First-principles data

* InYAl$_2$N$_4$ (P$\bar{4}$2m): SevenNet-0 (machine-learned potential) volume per atom 14 Å3/atom
* Al$_3$Ga$_3$WO$_{12}$ (R3): DFT (PBE) volume per atom 10 Å3/atom
* Ba$_2$ZrFeO$_6$ (Fm$\bar{3}$m): DFT (PBE) (remark: doubtful) volume per atom 13 Å3/atom
* AlCl2 (Pnna): DFT (PBEsol) (remark: without LO-TO splitting) highest phonon wavenumber at q = 0 (without LO–TO splitting) 505 1/cm
* body-centered cubic Ba: WC bulk modulus 9 GPa [experiment: bulk modulus 10.5 GPa (isothermal)]
* ordered CdSe$_{0.5}$Te$_{0.5}$ (R3m): revPBE volume per atom 34 Å3/atom
* YCo$_6$Ge$_6$ (P6/mmm), with the lattice vectors of ScCo$_6$Ge$_6$: r2SCAN meta-GGA density of states within about 0.4 eV of the Fermi energy 0.521 states/eV per atom
* PtPdSe$_2$S$_2$, freestanding sheet: HSE06 hybrid DFT IP 6.1 eV
* rutile-type SiO$_2$, uniaxially strained by +1.2% along [110]: BKS (force field) E$_{strain}$ 2.071 meV atom⁻¹, σ (uniaxial, tension positive) 7.140 GPa
* AuCu3-type LaPb$_3$: DFT (PBE) crystallographic density D$_x$ 10.25 g/cc, average nearest-neighbour interatomic distance 3.519 Å, cell length a 4.976 Å, mean bond length between the Pb site and its 12 nearest neighbours 3.519 Å [experiment: a = 4.903 Å]
* TlAlPAs (P3m1): DFT (PBE) crystallographic density D$_x$ 5.446 g/cc, average nearest-neighbour interatomic distance 2.520 Å, cell length a 4.147 Å, c 6.905 Å, mean bond length between the Tl site and its 4 nearest neighbours 2.642 Å
* GaIn2AlO6 (R3): B3LYP calculated bandgap energy 4.2 eV
* LiLaSn2O6 (Pmm2): HSE06@PBE calculated minimum direct band gap 3.994 eV
* α-Si3N4 (P31c): HSE06@PBE calculated minimum direct band gap 6.165 eV [experiment: optical gap 5.6 eV (powder, diffuse reflectance edge)]
* Sc$_4$Mn$_7$Al (P$\bar{3}$m1), uniaxially strained by -3% along [11$\bar{2}$0]: r2SCAN meta-GGA cell length a 4.878 Å, c 8.325 Å, crystallographic density D$_x$ 5.861 g/cc, average nearest-neighbour interatomic distance 2.513 Å, minimum first-shell coordination distance d$_{min}$ of Mn 2.288 Å, distance from manganese to the furthest atom in its first coordination sphere 3.052 Å
* PtCd3Se3Te (P4/mmm): PET-MAD-S 1.6 (machine-learned potential) C44 18.20 GPa, Poisson's ratio ν$_H$ in the Hill approximation 0.335, longitudinal acoustic velocity (polycrystalline average) 3.681 km/s, v$_t$ (polycrystal) 1.833 km/s, elastic-constant Debye temperature T$_D$ 216.0 K